Q: What does AM05 give for a neutral As vacancy (site 5 of 5) in InAl5PAs5 [Cm] (36 atoms/cell) (remark: doubtful: the moment doesn't fit the electron count, so bands are partly filled on this k-mesh)?
A: The calculated maximum bandgap in the neighbourhood of the Fermi energy is 0.547 eV and the calculated E_gap (HOMO-LUMO) is 0.000 eV.

Q: What does r2SCAN+D3(BJ)-ATM give for Zr-site Hf in anatase-type ZrO2 (on 1 of 18 sublattice sites)?
A: The calculated maximum bandgap in the neighbourhood of the Fermi energy is 4.512 eV and the calculated E_gap (HOMO-LUMO) is 4.512 eV.
Measurements on undoped ZrO2 (P21/c) find a band gap of 5.5 eV.

Task: estimate the PBE0@PBE result for a neutral native O interstitial in Li16Nb2N8O [R-3] (27 atoms/cell).
Answer: calculated maximum bandgap in the neighbourhood of the Fermi energy 4.792 eV and calculated E_gap (HOMO-LUMO) 4.792 eV

Task: estimate the DFT-PBE result for a neutral Cd vacancy (site 2 of 2) in MgCd2Zn3O6 [P3m1] (36 atoms/cell) (remark: doubtful: the moment doesn't fit the electron count, so bands are partly filled on this k-mesh).
Answer: calculated maximum bandgap in the neighbourhood of the Fermi energy 0.269 eV and calculated E_gap (HOMO-LUMO) 0.000 eV

Task: estimate the DFT-PBEsol result for neutral P on the As site in K4ZnPAs [R3m] (28 atoms/cell).
Answer: calculated maximum bandgap in the neighbourhood of the Fermi energy 0.870 eV and calculated E_gap (HOMO-LUMO) 0.870 eV

Task: estimate the DFT-PBEsol result for a neutral interstitial Cu atom in scheelite-type AgReO4 (24 atoms/cell).
Answer: calculated maximum bandgap in the neighbourhood of the Fermi energy 1.272 eV and calculated E_gap (HOMO-LUMO) 0.000 eV

Task: estimate the DFT-r2SCAN result for Mg-site Li in ilmenite MgSnO3 (on 1 of 8 sublattice sites).
Answer: calculated maximum bandgap in the neighbourhood of the Fermi energy 3.506 eV and calculated E_gap (HOMO-LUMO) 0.000 eV
Measurements on MgSnO3 (phase not stated) find an optical gap of 3.38 eV (film, direct allowed, spray-deposited from 1:1 Mg:Sn solution, annealed at 500 C, Tauc plot).

Q: What does DFT-PBEsol give for a neutral Al vacancy in GaAlO3 [R32] (40-atom cell)?
A: The calculated maximum bandgap in the neighbourhood of the Fermi energy is 3.800 eV and the calculated E_gap (HOMO-LUMO) is 0.000 eV.
In experiments on GaAlO3 (alloy, R-3c), the band gap is 6.45 eV (film, XPS energy-loss onset).

Q: What does PBE0@PBE give for a neutral native Ge interstitial in MgGeN2 [R3m] (28 atoms/cell)?
A: The calculated maximum bandgap in the neighbourhood of the Fermi energy is 2.653 eV and the calculated E_gap (HOMO-LUMO) is 2.653 eV.
Measurements on MgGeN2 (Pna21) find a band gap of 4.28 eV (film, optical transmittance).

Q: What does HSE06@PBE give for a neutral S vacancy (site 3 of 5) in a sheet of W2MoS5Se (27-atom cell)?
A: The calculated maximum bandgap in the neighbourhood of the Fermi energy is 1.425 eV and the calculated E_gap (HOMO-LUMO) is 1.425 eV.

Q: What does DFT-HSE06 give for CsCu2Br3 [Cmcm]?
A: The calculated maximum bandgap in the neighbourhood of the Fermi energy is 3.344 eV and the calculated E_gap (HOMO-LUMO) is 3.344 eV.
When it is measured, the optical gap is 3.89 eV (powder, photoluminescence excitation peak at room temperature).

Task: estimate the PBE0@PBE result for AlB2N3 [Cm].
Answer: calculated maximum bandgap in the neighbourhood of the Fermi energy 5.098 eV and calculated E_gap (HOMO-LUMO) 5.098 eV

Q: What does DFT (LDA) give for SiGe3S4Se4 [P1]?
A: The calculated maximum bandgap in the neighbourhood of the Fermi energy is 1.277 eV and the calculated E_gap (HOMO-LUMO) is 1.277 eV.

Task: estimate the DFT-HSE06 result for neutral As on the N site in B2NAs [P-4m2] (32 atoms/cell).
Answer: calculated maximum bandgap in the neighbourhood of the Fermi energy 0.998 eV and calculated E_gap (HOMO-LUMO) 0.998 eV

Task: estimate the HSE06@PBE result for neutral Al on the Ga site (site 1 of 2) in GaAl2N3 [P3m1] (48 atoms/cell).
Answer: calculated maximum bandgap in the neighbourhood of the Fermi energy 4.625 eV and calculated E_gap (HOMO-LUMO) 4.625 eV
In experiments on GaAl2N3 (alloy, P63mc), the band gap is 4.87 eV (film, optical transmittance and reflectance).

Task: estimate the DFT-HSE06 result for Sc3In2N5 [C2/m].
Answer: calculated maximum bandgap in the neighbourhood of the Fermi energy 2.310 eV and calculated E_gap (HOMO-LUMO) 2.310 eV

Task: estimate the HSE06+D3(BJ) result for Ca8SCl15 [Cm] (dopants far apart).
Answer: calculated maximum bandgap in the neighbourhood of the Fermi energy 3.634 eV, calculated E_gap (HOMO-LUMO) 1.793 eV, total spin magnetic moment of the cell 2 μ_B and maximum local spin moment 0.507 μ_B

Q: What does DFT-PBEsol give for Co substituting for Cr in O3-type NaCrS2 [R-3m] (1 in 7)?
A: The calculated maximum bandgap in the neighbourhood of the Fermi energy is 0.842 eV and the calculated E_gap (HOMO-LUMO) is 0.842 eV.

Q: What does DFT (LDA) give for Ge-site Ga in SiGe2N4 [I-42d] (on 1 of 8 sublattice sites)?
A: The calculated maximum bandgap in the neighbourhood of the Fermi energy is 2.535 eV and the calculated E_gap (HOMO-LUMO) is 0.000 eV.

Q: What does DFT (LDA) give for Zn-site Al (site 2 of 3) in Mg2Zn3O5 [Cm] (with 16.7% aluminum)?
A: The calculated maximum bandgap in the neighbourhood of the Fermi energy is 1.649 eV and the calculated E_gap (HOMO-LUMO) is 0.000 eV.
Measurements on Zn0.6Mg0.4O (alloy, wurtzite, P63mc) find an optical gap of 4.35 eV (film, 298 K, approximate, excitonic absorption edge, barrier layers, optical transmittance).

Task: estimate the PBE+D3(BJ) result for S-site As (next to 3 Sn) in HfSn2S6 [C2/m] (on 1 of 18 sublattice sites).
Answer: calculated maximum bandgap in the neighbourhood of the Fermi energy 0.226 eV and calculated E_gap (HOMO-LUMO) 0.000 eV

Q: What does PBE0@PBE give for a neutral Si-on-Ge antisite (site 1 of 2) in Ge3SiO8 [P2/m] (48-atom cell)?
A: The calculated maximum bandgap in the neighbourhood of the Fermi energy is 4.405 eV and the calculated E_gap (HOMO-LUMO) is 4.405 eV.

Task: estimate the HSE06@PBE result for a neutral native Si interstitial in β-NaFeO2-type MgSiN2 (32 atoms/cell).
Answer: calculated maximum bandgap in the neighbourhood of the Fermi energy 2.393 eV and calculated E_gap (HOMO-LUMO) 2.393 eV
Experimentally, undoped MgSiN2 (wurtzite-type superstructure, orthorhombic, Pna21) has a band gap of 5.6 eV (powder, X-ray absorption and emission spectroscopy).

Q: What does r2SCAN+D3(BJ)-ATM give for a neutral Ta vacancy (site 1 of 2) in LaYTa2O8 [C2] (24 atoms/cell)?
A: The calculated maximum bandgap in the neighbourhood of the Fermi energy is 3.141 eV and the calculated E_gap (HOMO-LUMO) is 0.933 eV.

Q: What does DFT-PBEsol give for Tl-site Pb in TlCl [Cmcm] (biaxial ε∥ = -0.5% on (100), 8.33% Pb)?
A: The calculated maximum bandgap in the neighbourhood of the Fermi energy is 2.018 eV and the calculated E_gap (HOMO-LUMO) is 0.000 eV.
Experiment gives undoped TlCl (Pm-3m) a band gap of 3.2 eV (single crystal, luminescence excitation spectra).

Task: estimate the PBEsol0 result for Ti-site Zr (site 3 of 3) in Ba2SrTi3O9 [Cm] (on 1 of 6 sublattice sites).
Answer: calculated maximum bandgap in the neighbourhood of the Fermi energy 4.422 eV and calculated E_gap (HOMO-LUMO) 4.422 eV

Q: What does DFT-PBE give for Li-site Pd (site 1 of 2) in Li2TaNbO6 [R3] (on 1 of 8 sublattice sites)?
A: The calculated maximum bandgap in the neighbourhood of the Fermi energy is 0.900 eV and the calculated E_gap (HOMO-LUMO) is 0.000 eV.

Q: What does LAK give for P substituting for Si (site 2 of 3) in Sn3Ge4Si3 [Cm] (1 in 9)?
A: The calculated maximum bandgap in the neighbourhood of the Fermi energy is 0.264 eV and the calculated E_gap (HOMO-LUMO) is 0.000 eV.

Task: estimate the HSE06@PBE result for neutral B on the Al site in AlBN2 [P3m1] (36 atoms/cell).
Answer: calculated maximum bandgap in the neighbourhood of the Fermi energy 5.605 eV and calculated E_gap (HOMO-LUMO) 5.605 eV

Task: estimate the HSE03 result for Al3B5N8 [Cm].
Answer: calculated maximum bandgap in the neighbourhood of the Fermi energy 4.169 eV and calculated E_gap (HOMO-LUMO) 4.169 eV

Task: estimate the DFT-PBE result for a neutral N vacancy (site 6 of 6) in Y2Sc3InN6 [Pm] (36-atom cell) (remark: doubtful: the moment doesn't fit the electron count, so bands are partly filled on this k-mesh).
Answer: calculated maximum bandgap in the neighbourhood of the Fermi energy 0.944 eV and calculated E_gap (HOMO-LUMO) 0.000 eV

Task: estimate the DFT-HSE06 result for a 2D sheet of GaTe (+2.4% in-plane biaxial strain).
Answer: calculated maximum bandgap in the neighbourhood of the Fermi energy 1.752 eV and calculated E_gap (HOMO-LUMO) 1.752 eV